DFT results

| crystal | space group | system | functional | remark | result | observed |
|---|---|---|---|---|---|---|
| MgCd2Sn2Te5 | I-4m2 | - | AM05 | without LO-TO splitting | top optical phonon 267 cm⁻¹ | - |
| HgO | P3221 | - | HSE06+D3(BJ) | - | volume 16 Å³ per atom | HgO (Imm2): volume = 16.13 Å³/atom (diffraction) |
| GeSSe | P-3m1 | - | r²SCAN+rVV10 | - | calculated smallest direct gap 0.844 eV | - |
| Na2ThSnS4 | P2/m | - | HISS+SOC | - | mean electron mass 0.76 electron masses | - |
| SrO4 | P2/m | - | PBEsol | - | lowest optical phonon at the zone centre (negative if imaginary) 20.17 cm⁻¹ | - |
| L12 Mn3Ge | Pm-3m | - | PBEsol+SOC | - | calculated band gap 0.0 eV | Mn3Ge (phase not stated): band gap = 0 eV (a metal, no gap) |
| NiPtAl2 | P4/mmm | +1.6% axial strain in the [001] direction | HSE06 | - | calculated band gap 0.0 eV | - |
| PtGe2 | Pnnm | +3.6% axial strain in the [001] direction | WC | - | density of states within about 0.2 eV of the Fermi level 0.436 states/eV per atom | - |
| MgCO3 | P321 | +2% axial strain in the [0001] direction | B1WC | - | calculated smallest direct gap 6.900 eV | - |
| ordered Sr0.5Ca0.5F2 | P4/mmm | - | optB88-vdW | - | calculated band gap 6.9 eV | - |
| SrSnS3 | C2/m | - | SevenNet-l3i5 (machine-learned potential) | - | volume 25 Å³ per atom | - |
| AgCd2InS4 | I-42m | - | r2SCAN | - | mean electron mass 0.14 electron masses | - |